DFT results

compound & space group & system & functional & remark & result & lab value \\
\hline
rhombohedral ScAl$_3$O$_6$ & R3 & +3.6% uniaxial deformation along [0001] & rigid-ion Morse (force field) & - & E$_{strained}$ − E$_{unstrained}$ 12.60 meV per atom; uniaxial stress σ (positive in tension) 12.29 GPa & - \\
In4AsSb3 & P-4m2 & - & WC & - & V/N 33.3 Å3/atom & - \\
rhombohedral MgZnGe$_2$O$_6$ & R3 & -2.4% uniaxial deformation along [11-20] & PBE+D3(BJ) & - & V/N 10.1 Å3/atom & - \\
cubic Ru$_3$Ge & Pm-3m & - & PET-OMat-S (machine-learned potential) & - & bulk modulus K 232 GPa & - \\
tetragonal arsenic pentafluoride & I4/m & -1.6% (001) biaxial strain & PBE0@PBE & - & calculated bandgap energy 6.84 eV & - \\
TiTaSi2 & P-6m2 & -1.2% biaxial strain in the (010) plane & LDA & - & density of states within about 0.2 eV of the Fermi energy 0.478 states/eV per atom; mean carrier speed at the Fermi energy 5.794 10⁵ m/s & - \\
monoclinic Ga$_2$Al$_3$P$_2$As$_3$ & Cm & - & PBEsol & - & ΔH$_f$ -0.42 eV atom⁻¹ & - \\
tetragonal CaCu$_2$Si$_2$ & I4/mmm & P = 6 GPa & PBEsol & - & V/N 15.0 Å3/atom & CaCu2Si2 (I4/mmm) at ambient pressure: volume = 16.32 Å³/atom (diffraction) \\
monoclinic KZnCoF$_6$ & C2/m & - & PBE+U & - & maximum local spin moment 3.250 Bohr magnetons & - \\
trigonal W$_2$MoTaSe$_8$ & P3m1 & P = 4 GPa & LDA & - & density of states within about 0.4 eV of the Fermi energy 0.200 states/eV per atom & - \\
hexagonal CuZn$_3$ & P6$_3$/mmc & - & PBEsol & - & density of states within about 0.2 eV of the Fermi energy 0.219 states/eV per atom & - \\
Cs2Se & P63/mmc & - & PBE+D3(BJ) & - & calculated bandgap energy 2.02 eV & - \\
Ga$_2$TeSe & - & isolated sheet, uniaxially strained by +1% along a shortest lattice vector & PBE & - & calculated bandgap energy 1.16 eV & - \\
rhombohedral Ba$_2$SbTaO$_6$ & R-3 & - & PBEsol & doubtful & hole conductivity effective mass (directional harmonic mean) 0.347 mₑ & - \\
Sb & Pm-3m & - & PBE+D3(BJ) & - & crystal density 7.018 g/cc; average nearest-neighbor distance 3.066 Å; unit-cell parameter a 3.066 Å; smallest separation between any antimony atom and another atom 3.066 Å & a = 3.16 Å (diffraction); Sb (grey, R-3m): density = 6.68 g/cm³ (293 K) \\
tetragonal TaVSe$_5$ & I4mm & - & TPSS & - & magnetic moment per atom 0.13 μ_B/atom & - \\
hexagonal Au$_2$V$_3$S$_6$Te & P-62m & - & r2SCAN & doubtful: the average over energy may be far from the value at the Fermi level itself, and can even change the other way & density of states within about 0.4 eV of the Fermi energy 0.417 states/eV per atom & - \\
trigonal cupric bromide & P-3m1 & - & HSE06 & - & calculated bandgap energy 0.00 eV & - \\
rhombohedral Bi1 Fe2 O6 Ti1 & R3, no. 146 & at a pressure of 6 GPa & PET-OMat-S (machine-learned potential) & not the ground state & V/N 11.7 Å3/atom & - \\
orthorhombic SiSSe & I2$_1$2$_1$2$_1$ & - & PBE & - & V/N 25.3 Å3/atom & - \\
rhombohedral HfZr$_4$O$_{10}$ & R-3m & - & r2SCAN & - & hole conductivity effective mass (directional harmonic mean) 0.716 mₑ & - \\
orthorhombic SnGeTe$_2$ & Pmn2$_1$ & - & PBE & doubtful & density of states within about 0.2 eV of the Fermi energy 0.036 states/eV per atom & - \\
monoclinic Co$_2$NbOsO$_7$ & Cc & - & r2SCAN & - & magnetic moment per atom 0.00 μ_B/atom & - \\
tetragonal Co$_3$Cu$_3$Cd$_2$N$_2$ & P-4m2 & +2.4% (001) biaxial strain & PBE & - & magnetic moment per atom 0.22 μ_B/atom & - \\